Ti5Sn3 [P63/mcm], -2.4% biaxial strain in the (0001) plane / PBE / length of lattice vector a: 7.884 Å / c-axis lattice parameter: 5.507 Å / calculated density: 6.672 g/cc / average nearest-neighbour interatomic distance: 2.719 Å / min. Sn–1NN distance: 2.708 Å / longest Sn bond length in the first coordination shell: 3.229 Å; vs experimental value: unstrained Ti5Sn3 (P63/mcm): a = 8.047, c = 5.451 Å (X-ray diffraction)
C14 HfFe2 / PBEsol / ΔH_f: -0.36 eV atom⁻¹
Fe2PdNi [Pmm2, No. 25] / PET-OMat-S (machine-learned potential) / cell volume per atom: 12.6 Å³ per atom
ordered Ge0.3Si0.7 [Cm, No. 8], shear strain of +4.5% between the [001] and [010] directions / Tersoff (force field) / E(ε) − E(0): 6.312 meV/atom / shear stress σ_s: 2.154 GPa